## Hf₂PtSe₄Te₂ (space group No. 156)
rVV10 results
cell volume per atom: 26.6 A^3/atom

## Sb₃InSe₂S₂Te₂ (space group No. 8)
rVV10 results
computed Eg (direct): 0.344 eV

## ZrLiSi (space group No. 187)
AM05 results
electronic density of states near the Fermi level (within about 0.2 eV): 0.634 states/eV per atom
⟨vF⟩: 2.649 10⁵ m/s

## CdSbO₂F (space group No. 11), biaxially strained by -0.5% in the (100) plane
HSE06+D3(BJ) results
cell volume per atom: 15.0 A^3/atom

## BiTeH (space group P-1)
rVV10 results
G_VRH: 9.86 GPa
Young's modulus (Voigt–Reuss–Hill average): 25.30 GPa
νH: 0.283

## Zn₆SeS₅ (space group No. 189)
LDA results
computed Eg (direct): 0.449 eV

## BaMg₂O₃ (space group No. 71)
PBEsol results
remark: without LO-TO splitting
highest optical phonon frequency at Γ: 515 cm⁻¹

## Li₂BiIO₆ (space group No. 225)
PBEsol results
cell volume per atom: 14.1 A^3/atom

## MgZnTiSnO₆ (space group No. 146)
r²SCAN+D3(BJ) results
electron effective mass m*: 1.13 m0

## CdIn₂Te₂Se₂ (space group No. 5)
PET-OMAD-S (machine-learned potential) results
bulk elastic modulus: 27 GPa

## La2Rh3Au (space group R-3m)
r2SCAN results
ρ(300 K): 48.8 uOhm cm

## AlBP2 (space group R3m)
r²SCANh results
cell volume per atom: 15.9 A^3/atom

## Sn₃NbGa₂N₂ (space group No. 156)
SevenNet-0 (machine-learned potential) results
enthalpy of formation: -0.01 eV/atom

## Ag₃AuSe₂ (space group No. 166)
MACE-MPA-0 (machine-learned potential) results
enthalpy of formation: 0.00 eV/atom
experimental value: Ag3AuSe2 (I4132): formation enthalpy -77 kJ/mol (at 298 K, by galvanic cell measurements)

## Ta₂MoZn (space group No. 123)
SG4 results
enthalpy of formation: -0.07 eV/atom

## Hf₃Si₅C₈ (space group No. 156), in the Ti₃Si₅C₈ lattice
HISS results
computed VBM–CBM gap: 1.58 eV

## YNiHgGe₂ (space group No. 119), biaxially strained by +1.5% in the (001) plane
MACE-MPA-0 (machine-learned potential) results
strain-induced change in total energy: 2.810 meV per atom
average in-plane stress (tensile positive): 1.509 GPa

## ZnGaPS (space group R3m)
r2SCAN results
enthalpy of formation: -0.74 eV/atom

## rock salt InN
r2SCAN results
computed VBM–CBM gap: 0.42 eV
experimental value: InN (phase not stated): band gap 0.7 eV (typical value)

## N₃Cl (space group No. 36), at 4 GPa
HISS results
computed VBM–CBM gap: 4.22 eV

## Sc₂Ir₃Ga (space group No. 166), in the Y₂Ir₃Ga lattice
HISS results
electronic density of states near the Fermi level (within about 0.2 eV): 0.500 states/eV per atom

## Cu₃TaS₂Te₂ (space group No. 35), +1.5% [010] uniaxial strain
r2SCAN results
cell volume per atom: 23.8 A^3/atom

## ordered Si₀.₅Sn₀.₅ (space group No. 44)
GFN1-xTB (tight binding) results
cell volume per atom: 28.7 A^3/atom

## V₆AlSb (space group No. 200)
AM05 results
remark: doubtful: it includes the strain energy of another functional's geometry
enthalpy of formation: -0.20 eV/atom